With PBE+rVV10L, we obtain for a (110) film of RuFe (about 8 Å thick, with Rh for the outermost Ru) a net magnetic moment of 1.80 μB per atom. With PW91, we obtain for Ta2O5(010) in Cmmm, #65 (6.6 Å film) an ionization potential of 5.68 eV. With EAM (force field), we obtain for L11 NiCu(10-10) in R-3m, #166 (3.6 Å film) a surface energy of 1.87 J/m². Calculations on HfZrS2Te2 in Pm with r2SCAN+D3(BJ) yield a lattice constant a of 6.357 Å, a lattice constant b of 3.807 Å and a lattice constant c of 6.595 Å. With Stillinger-Weber (force field), we obtain for HgZnSeS in R3m a shear modulus (Hill average) of 25.48 GPa, a Young's modulus (Hill average) of 67.99 GPa, an elastic constant C11 of 100.5 GPa, an elastic constant C12 of 51.10 GPa, an elastic constant C13 of 49.22 GPa and an elastic constant C33 of 116.7 GPa. Calculations on the neutral selenium vacancy in HfSSe in P3m1, #156 (under +1.5% of biaxial strain in the (0001) plane, 27-atom cell, from the pure elements) with PBE+D3(BJ) yield a formation energy of 3.47 eV. With PBE, we obtain for Sn substituting for Ge (site 4 of 8) in Ge4Si3 in Cm (1 in 24) a substitution energy of 0.34 eV. With PBE, we obtain for IrIn2(010) in Fddd, #70 (7.5 Å film) a work function of 4.29 eV. Experimentally, SnSe (orthorhombic (GeS-type, Pnma)) has an electron affinity of 4.03 eV ((100) face, photoemission plus optical absorption). Calculations on rock-salt SnSe(001) in Fm-3m, #225 (12.1 Å film) with PBE yield an electron affinity of 3.64 eV. Calculations on a (0001) thin film of SiO2 (about 9 Å thick, with Se for the outermost O) with PBE0@PBE yield a theoretical band gap of 4.30 eV. Calculations on PdNiSi4(11-20) in R-3m, #166 (7.9 Å film) with PBEsol yield a density of states within about 0.2 eV of the Fermi level of 0.287 states/eV per atom. With LDA, we obtain for an ultrathin sheet of Sn3ZnO4 in I4mm, #107 (2 layers) (remark: doubtful) an ionization potential of 5.31 eV.